Computed values

compound; space group; case; functional; remark; result; observed
CO2; Pnma; -; r²SCAN-L; -; computed band gap 6.86 eV; -
rhombohedral TaNbCN; R-3m, rhombohedral; -; GGA-PBEsol; -; density of states N(E) averaged over approximately E_F ± 0.2 eV 0.288 states/eV per atom; -
tetragonal CrFe2Rh; I4/mmm, tetragonal; -; vdW-DF; doubtful; "density of states N(E) averaged over approximately E_F ± 0.2 eV 1.113 states/eV per atom; mean carrier speed at the Fermi energy 2.925 10⁵ m/s; spin polarization near the Fermi level -17.46 %; maximum site-projected spin moment 2.186 Bohr magnetons"; -
rhombohedral Rb2InAsBr6; R-3, rhombohedral; -; r²SCAN; -; hole effective mass m_h* harmonically averaged over directions 0.035 mₑ; -
tetragonal Sc2Cu2Sn; P4/mbm, tetragonal; -; r²SCAN; -; "reflectivity at 589 nm 52.24 %; index of refraction at 589 nm 3.433; imaginary refractive index (589 nm) 3.017; index of refraction at 193 nm 1.585; imaginary refractive index (193 nm) 2.304"; -
cubic CdScRhPt; F-43m, cubic; -; LAK; -; formation enthalpy -0.81 eV per atom; -
monoclinic Ga2AlP3; Cm, monoclinic; ε_biax = +2% in the (010) plane; r²SCAN; -; "hole effective mass m_h* harmonically averaged over directions 0.315 mₑ; strain energy E_s 9.450 meV per atom; average in-plane stress (σ_xx + σ_yy)/2 (tensile > 0) 3.741 GPa"; -
rhombohedral PdCoSi4; R-3m, rhombohedral; -; rSCAN; -; computed band gap 0.00 eV; -
rhombohedral COTe; R3m, rhombohedral; +2% uniaxial strain parallel to [11-20]; rVV10; doubtful: the differences between the cells may be largely numerical noise or rounding; lowest zone-center optical phonon frequency (negative if imaginary) 77.78 cm-1; -
trigonal Pb2Cd3SnS6; P3m1, trigonal; -; HSE; -; "strong optical absorption onset E_onset at 10 μm⁻¹ 1.802 eV; reflectivity at 589 nm 39.79 %; index of refraction at 589 nm 4.159; imaginary refractive index (589 nm) 1.007; index of refraction at 193 nm 1.214; imaginary refractive index (193 nm) 1.807"; -
monoclinic Pb3Sn3Se4Te2; C2/m, monoclinic; -; GGA-PBEsol; -; mean atomic volume 29.0 Å^3/atom; -
PtCo3Al; Imm2; -; PBEsol+SOC; -; total magnetic moment per atom 0.88 Bohr magnetons per atom; -
tetragonal SO2; P42/mbc, tetragonal; -; r²SCAN+D3(BJ); -; "strong optical absorption onset E_onset at 10 μm⁻¹ 5.108 eV; reflectivity at 589 nm 9.592 %; index of refraction at 589 nm 1.897; imaginary refractive index (589 nm) 0.000; index of refraction at 193 nm 2.194; imaginary refractive index (193 nm) 0.936"; SO2 (Aea2): refractive index 1.48 (film, at 670 nm, 85 K, two-angle laser interferometry)
CaPbY4O8; F-43m; -; MACE-MPA-0 (machine-learned potential); -; lowest zone-center optical phonon frequency (negative if imaginary) 88.30 cm-1; -
tetragonal Sr2OPo; P4/nmm, tetragonal; -; r²SCAN; -; computed smallest direct gap 2.242 eV; -
BaAl2ZrO6; P21/c; -2.4% biaxial strain in the (001) plane; r²SCAN; -; "distance from Zr to its farthest first-shell neighbor 2.304 angstrom; strain perpendicular to the (001) plane 2.333 %"; -
orthorhombic BN; Fmm2, orthorhombic; [100], [010] shear strain component = +4.5%; DFT-LDA; -; "hole effective mass m_h* harmonically averaged over directions 0.886 mₑ; strain energy E_s 0.764 meV per atom; shear stress τ 0.631 GPa"; -
B20 MnSi; P213, cubic; +1.5% uniaxial strain parallel to [001]; MACE-MPA-0 (machine-learned potential); -; mean atomic volume 11.9 Å^3/atom; unstrained MnSi (P213): volume 11.82 Å³/atom (diffraction)
orthorhombic Gd2Ni8PbGe; Immm, orthorhombic; -; HSE; -; total magnetic moment per atom 1.46 Bohr magnetons per atom; -
trigonal Mg2HgMnTe4; P3m1, trigonal; -; GGA-PBEsol; not the ground state; total magnetic moment per atom 0.62 Bohr magnetons per atom; -
monoclinic Si2CGe; C2/m, monoclinic; -; GGA-PBEsol; doubtful: a label or description may not fit the structure that was computed; mean atomic volume 16.4 Å^3/atom; -
monoclinic Lu2AlNbO7; Cm, monoclinic; ε_biax = +0.8% in the (001) plane; vdW-DF-cx; doubtful; electron effective mass m* 2.56 mₑ; -
orthorhombic Y2ErZn6Al6; Fmmm, orthorhombic; -; PET-OMat-S (machine-learned potential); without LO-TO splitting; highest Γ-point phonon frequency 304 cm-1; -
chalcopyrite AgGaSe2; -; -; revPBE0; -; computed band gap 2.12 eV; band gap 1.7 eV (optical absorption edge)
hexagonal AlB5N4P2; P-6m2, hexagonal; -; MS-B86bl; -; hole effective mass m_h* harmonically averaged over directions 0.332 mₑ; -
Nb8Fe; Fmmm; -; GGA-PBEsol; -; "density of states N(E) averaged over approximately E_F ± 0.2 eV 0.982 states/eV per atom; Voigt–Reuss–Hill shear modulus 48.88 GPa; modulus of elasticity (Hill average) 135.1 GPa; VRH Poisson's ratio 0.382; longitudinal sound speed in the polycrystalline material 5.382 km/s; polycrystalline transverse sound velocity 2.348 km/s"; -
MgCdO2; Pmmn; -; SevenNet-l3i5 (machine-learned potential); without LO-TO splitting; highest Γ-point phonon frequency 486 cm-1; -
Cs4Ta3NbO12; Im-3m; -; HSE; -; "calculated density 8.198 g cm⁻³; average distance from each atom to its closest neighbor 2.219 angstrom; a 8.197 angstrom; average distance from the Cs site to its 12 nearest neighbors 2.898 angstrom"; -
tetragonal ordered BeS0.5Se0.5; I-42d, tetragonal; ε_biax = -1% in the (100) plane; r²SCAN; -; "hole effective mass m_h* harmonically averaged over directions 0.490 mₑ; strain energy E_s 1.696 meV per atom; average in-plane stress (σ_xx + σ_yy)/2 (tensile > 0) -1.668 GPa"; -
orthorhombic Mg4SSe2Te; Fmm2, orthorhombic; -; HSE; -; mean atomic volume 26.9 Å^3/atom; -
rhombohedral Zr6GaN; R-3, rhombohedral; -; SCAN+rVV10; -; density of states N(E) averaged over approximately E_F ± 0.2 eV 0.852 states/eV per atom; -
trigonal HfZrS3Te; P3m1, trigonal; -; r²SCAN+rVV10; -; "a 3.726 angstrom; cell parameter along the c axis 12.24 angstrom; calculated density 5.565 g cm⁻³; average distance from each atom to its closest neighbor 2.609 angstrom"; -